{"formula": "Si4Ti3Zr", "sg": "#47", "case": "+1% uniaxial strain along [100]", "xc": "SevenNet-l3i5 (machine-learned potential)", "V/N [Å3/atom]": 15.7}
{"formula": "I5Pb2Rb", "sg": "#140", "case": "+2.25% biaxial strain in the (110) plane, other dimensions held", "xc": "PET-MAD-S 1.6 (machine-learned potential)", "E_strain [meV per atom]": 3.732, "average in-plane stress (σxx + σyy)/2 (tensile > 0) [GPa]": 0.605}
{"formula": "Co2MnTi", "sg": "#225", "xc": "PET-OMat-S (machine-learned potential)", "remark": "without LO-TO splitting", "ω_max(Γ) [cm^-1]": 253}
{"formula": "CuBiTe2", "sg": "R3m", "case": "at 2 GPa", "xc": "GGA-PBE", "V/N [Å3/atom]": 31.8}
{"formula": "Zr2HfCN2", "sg": "I4/mmm", "xc": "GGA-PBE", "DOS within ~0.2 eV of EF [states/eV per atom]": 0.254}
{"formula": "Ge3Se2SnTe2", "sg": "#6", "case": "-1% biaxial strain in the (001) plane", "xc": "rev-vdW-DF2", "V/N [Å3/atom]": 26.6}
{"formula": "Al3GaN4", "sg": "#215", "xc": "WC", "V/N [Å3/atom]": 10.7}
{"formula": "MoSSe", "sg": "#8", "case": "at 1.5 GPa", "xc": "PBE+D3(BJ)", "a-axis lattice constant [Å]": 25.07, "unit-cell parameter b [Å]": 3.197, "c [Å]": 5.533, "theoretical density [g cm⁻³]": 6.354, "mean nearest-neighbour distance [Å]": 2.436, "distance from selenium to the closest atom in its first coordination shell [Å]": 2.509}
{"formula": "AgBrPSc", "sg": "#160", "case": "on the lattice of KScPBr", "xc": "GGA-PBE", "calculated energy gap [eV]": 1.46}
{"formula": "Cd4HgRh2Si", "sg": "#160", "xc": "LDA", "formation energy per atom [eV per atom]": -0.04}
{"formula": "Mg5O8Zn3", "sg": "#160", "case": "-0.5% biaxial strain in the (0001) plane", "xc": "rigid-ion Morse (force field)", "V/N [Å3/atom]": 9.3}
{"formula": "PbSe3Te3Zn5", "sg": "#156", "xc": "WC", "formation energy per atom [eV per atom]": -0.35}
{"formula": "InNbO4", "sg": "#65", "case": "+2% biaxial strain in the (001) plane", "xc": "GGA-PBEsol", "CBM effective mass [mₑ]": 0.55}
{"formula": "HfSi4TiZr2", "sg": "#6", "case": "+2% uniaxial strain along [001]", "xc": "GGA-PBE", "DOS within ~0.4 eV of EF [states/eV per atom]": 0.359, "E_strain [meV per atom]": 5.394, "uniaxial tensile stress (negative in compression) [GPa]": 5.004}
{"formula": "wurtzite SZn", "sg": "#186", "case": "started as wurtzite", "xc": "LDA", "remark": "doubtful: it includes the strain energy of another functional's geometry", "formation energy per atom [eV per atom]": -0.94, "experiment": "SZn (sphalerite, F-43m): formation enthalpy -205.98 kJ/mol (298.15 K)"}
{"formula": "As6Ga2In5N", "sg": "#160", "xc": "PET-OMAD-S (machine-learned potential)", "modulus of rigidity (Hill average) [GPa]": 26.80, "E_VRH [GPa]": 70.03, "stiffness matrix element C11 [GPa]": 98.99, "stiffness matrix element C12 [GPa]": 41.82, "stiffness matrix element C13 [GPa]": 35.31, "stiffness matrix element C33 [GPa]": 120.8}
{"formula": "LiNaO", "sg": "#216", "xc": "GW (G0W0 from PBE)", "calculated energy gap [eV]": 4.89}
{"formula": "Ga2PAs", "sg": "P3m1", "case": "P3m1 order with 33% unlike pairs", "xc": "GGA-PBEsol", "V/N [Å3/atom]": 21.3}
{"formula": "BaO3Te", "sg": "#11", "xc": "GGA-PBEsol", "calculated direct gap Eg,dir [eV]": 2.659, "experiment": "smallest direct gap 3.8 eV (powder, diffuse reflectance)"}
{"formula": "AlAs4In4P", "sg": "#107", "xc": "rSCAN", "remark": "doubtful", "DOS within ~0.2 eV of EF [states/eV per atom]": 0.426}
{"formula": "GaInLu2O6", "sg": "#164", "xc": "LDA", "remark": "doubtful", "hole effective mass (harmonic mean over directions) [mₑ]": 0.597}
{"formula": "GaSSbTe2", "sg": "#160", "xc": "PET-OMat-S+D3(BJ) (machine-learned potential)", "wavenumber of the lowest-lying optical phonon at the Brillouin zone centre (negative if imaginary) [cm^-1]": 36.82}
{"formula": "Mg2CrWO8", "sg": "Amm2", "xc": "GGA-PBEsol", "theoretical density [g cm⁻³]": 4.505, "mean nearest-neighbour distance [Å]": 1.764, "a-axis lattice constant [Å]": 6.353, "unit-cell parameter b [Å]": 5.650, "c [Å]": 8.471, "average nearest-neighbor distance at the 4-coordinate W site [Å]": 1.787}
{"formula": "δ′-NNb", "sg": "#194", "case": "started as NiAs type", "xc": "LDA", "DOS within ~0.2 eV of EF [states/eV per atom]": 0.288, "average Fermi velocity [10⁵ m/s]": 4.779, "energy relative to the WC-type phase [meV per atom]": 151.8}
{"formula": "GeSe4Sn3", "case": "atomically thin sheet", "xc": "r²SCAN", "remark": "doubtful", "electron affinity [eV]": 3.52}
{"formula": "CrMoN2", "sg": "#25", "xc": "LDA", "DOS within ~0.2 eV of EF [states/eV per atom]": 0.591, "average Fermi velocity [10⁵ m/s]": 3.693}
{"formula": "gamma-CuTi", "xc": "LDA", "V/N [Å3/atom]": 13.3, "experiment": "volume 14.22 Å³/atom (diffraction)"}
{"formula": "Pb2GaNbO6", "sg": "P4/mmm", "case": "+0.5% biaxial strain in the (100) plane", "xc": "GGA-PBE", "hole effective mass (harmonic mean over directions) [mₑ]": 0.488}
{"formula": "PtMg2", "sg": "Fm-3m", "xc": "MACE-MPA-0 (machine-learned potential)", "aggregate compressional wave velocity VP [km/s]": 3.802, "isotropic aggregate VS [km/s]": 1.870, "Debye temperature derived from elastic moduli [K]": 228.8}
{"formula": "MgSe2Zn", "sg": "#160", "xc": "GGA-PBE", "stiffness matrix element C13 [GPa]": 30.98, "stiffness matrix element C33 [GPa]": 90.80, "stiffness matrix element C44 [GPa]": 16.77}
{"formula": "NiSO4", "sg": "Cmcm", "xc": "GGA-PBEsol", "net magnetic moment μ [μB per atom]": 0.33}
{"formula": "GeSi3Sn2", "sg": "#44", "xc": "GGA-PBEsol", "a-axis lattice constant [Å]": 4.117, "unit-cell parameter b [Å]": 4.134, "c [Å]": 17.56, "theoretical density [g cm⁻³]": 4.381, "mean nearest-neighbour distance [Å]": 2.498, "distance from silicon to the closest atom in its first coordination shell [Å]": 2.416}